{"compound": "HfSn₂PtSe₈", "space_group": "No. 10", "method": "vdW-DF2", "lowest optical phonon at the zone centre (negative if imaginary) [cm⁻¹]": -25.79}
{"compound": "Cs₂Hg₂Br₂I₃Cl", "space_group": "No. 6", "system": "uniaxial strain ε = -1.6% along [001]", "method": "PBEsol", "electron effective mass [m_e]": 0.59}
{"compound": "CrPd6In", "space_group": "P4/mmm", "system": "+1.5% uniaxial strain along [100]", "method": "PBEsol+DMFT", "largest lasting moment of a d shell in the paramagnet [μB]": 4.109, "largest instantaneous moment of a d shell [μB]": 4.237}
{"compound": "Ni₂SSe₂", "space_group": "No. 166", "method": "LDA+SOC", "density of states within about 0.2 eV of the Fermi level [states/eV per atom]": 0.624}
{"compound": "Nb₂MoWS₆Se₂", "space_group": "No. 1", "method": "r2SCAN+D3(BJ)", "longest distance from Nb to its first shell of neighbours [Å]": 2.599}
{"compound": "MoRu₅", "space_group": "No. 65", "system": "external pressure of 1.5 GPa", "method": "PBEsol", "density of states within about 0.2 eV of the Fermi level [states/eV per atom]": 1.079}
{"compound": "corundum-type vanadium(III) oxide", "space_group": "No. 167", "method": "mBEEF", "density of states within about 0.2 eV of the Fermi level [states/eV per atom]": 0.530, "spin polarisation near the Fermi level [%]": 100, "largest spin moment on one atom [μB]": 1.980, "experiment": "ordered moment 1.2 μB (for V)"}
{"compound": "SnAu", "space_group": "Pm-3m", "method": "PET-OMat-S (machine-learned potential)", "elastic Debye temperature [K]": 60.96}
{"compound": "Fe2Mn", "space_group": "C2/m", "method": "PBEsol", "volume [Å³/atom]": 10.4}
{"compound": "Ni₂Co₇", "space_group": "No. 71", "method": "N12", "density of states within about 0.2 eV of the Fermi level [states/eV per atom]": 1.139, "spin polarisation near the Fermi level [%]": -75.28, "largest spin moment on one atom [μB]": 1.588}
{"compound": "cubic bismuth pyrostannate", "system": "uniaxial strain ε = -2% along [110]", "method": "PBEsol", "median energy of the optical transitions [eV]": 5.972, "energy relative to the unstrained cell [meV/atom]": 3.554, "uniaxial stress, positive in tension [GPa]": -4.011}
{"compound": "ζ-V₄C₃", "method": "OFR2", "density of states within about 0.2 eV of the Fermi level [states/eV per atom]": 0.476}
{"compound": "C₂₆H₃₄N₄", "space_group": "No. 2", "system": "external pressure of 2 GPa", "method": "r2SCAN+rVV10", "calculated band gap [eV]": 1.69}
{"compound": "Ag₂Cu₂O₃", "space_group": "No. 141", "system": "external pressure of 6 GPa", "method": "PBEsol", "remark": "doubtful", "volume [Å³/atom]": 12.4, "experiment": "Ag2Cu2O3 (I41/amd) at ambient pressure: volume 13.22 Å³/atom (diffraction)"}
{"compound": "tungsten carbide", "space_group": "No. 225", "method": "WC", "remark": "doubtful: it includes the strain energy of another functional's geometry", "energy relative to the WC type structure [meV/atom]": 451.3}
{"compound": "Sc6IrCo5", "space_group": "Cmmm", "system": "+1.5% uniaxial strain along [001]", "method": "HSE06", "magnetic moment [μB/atom]": 0.09}
{"compound": "CsSnH", "space_group": "No. 11", "method": "PET-OMat-S (machine-learned potential)", "remark": "without LO-TO splitting", "highest zone-center phonon [cm-1]": 1431}
{"compound": "In₄AlP₃Bi₂", "space_group": "No. 119", "method": "vdW-DF2", "volume [Å³/atom]": 32.8}
{"compound": "Co4N", "space_group": "Pm-3m", "method": "r²SCAN", "formation energy [eV/atom]": 0.04}
{"compound": "Y2In4O9", "space_group": "Cm", "system": "+1% biaxial strain in the (001) plane", "method": "r²SCAN", "lattice constant a [Å]": 14.02, "lattice constant b [Å]": 3.400, "lattice constant c [Å]": 8.374, "density [g/cm³]": 6.655, "mean distance to the nearest neighbour [Å]": 2.163, "shortest distance from Y to its first shell of neighbours [Å]": 2.179}
{"compound": "Y₂ScIrIn₃Sn₂", "space_group": "No. 38", "method": "r2SCAN+D3(BJ)", "formation energy [eV/atom]": -0.74}
{"compound": "CdGeCl₆", "space_group": "No. 148", "system": "constrained to the CdSnCl₆ lattice", "method": "HSE06", "calculated band gap [eV]": 2.67}
{"compound": "strontium nickelate", "space_group": "No. 186", "system": "ε_biax = -0.75% in the (112̄0) plane", "method": "PBEsol", "remark": "doubtful", "electron effective mass [m_e]": 1.42}
{"compound": "Ag2CdGeS3Te", "space_group": "Cm", "method": "MACE-MPA-0 (machine-learned potential)", "shear modulus (Hill average) [GPa]": 11.86, "Young's modulus (Hill average) [GPa]": 32.52, "Poisson's ratio (Hill average)": 0.371, "longitudinal speed of sound in a polycrystal [km/s]": 3.403, "transverse speed of sound in a polycrystal [km/s]": 1.539, "elastic Debye temperature [K]": 174.7}